Al$_2$COZr$_4$ (space group P312, No. 149) by PBEsol → D(E) averaged from about 0.4 eV below to about 0.4 eV above E$_F$ 0.397 states/eV per atom, energy per atom referenced to the P$\bar{3}$m1 atomic arrangement -43.82 meV atom⁻¹
aluminium antimonide, biaxially strained by -4.5% in the (001) plane by r²SCAN+rVV10 → harmonic average of the effective mass of holes over crystal directions 0.205 m0, energy difference ΔE with respect to the unstrained lattice 35.80 meV atom⁻¹, average in-plane stress (σ$_{xx}$ + σ$_{yy}$)/2 (tensile > 0) -4.578 GPa; vs lab value: unstrained AlSb (F-43m): hole mass = 0.4 m_e (mean value)
moissanite-6H (carborundum), relaxed from P63mc polymorph 2 by PET-MAD-S 1.6 (machine-learned potential) → cell volume per atom 10.4 A^3/atom; vs lab value: volume = 10.36 Å³/atom (6-layer polytype, diffraction)
Pb$_5$S$_2$Se$_3$ (space group C2/m, No. 12) by MACE-MPA-0 (machine-learned potential) (remark: without LO-TO splitting) → highest-frequency Γ mode without LO–TO splitting 190 cm^-1
chromium difluoride (space group P2$_1$/c, No. 14), biaxially strained by +2.4% in the (100) plane by r²SCAN0 → highest spin moment of any atom 3.791 μ_B; vs lab value: unstrained CrF2 (P21/c): ordered moment = 3.96 μB (for Cr, 4.2 K)
BiLi$_2$NbS$_6$ (space group R3, No. 146) by LDA (remark: doubtful: it includes the strain energy of another functional's geometry) → E$_f$ -0.70 eV atom⁻¹
Al$_6$AsP$_5$ (space group Cm, No. 8) by MACE-MPA-0 (machine-learned potential) (remark: without LO-TO splitting) → highest-frequency Γ mode without LO–TO splitting 412 cm^-1
Cu$_3$Ru$_5$ (space group Im$\bar{3}$m, No. 229), pressure: 4 GPa by PBEsol → net spin moment 0.37 μB/atom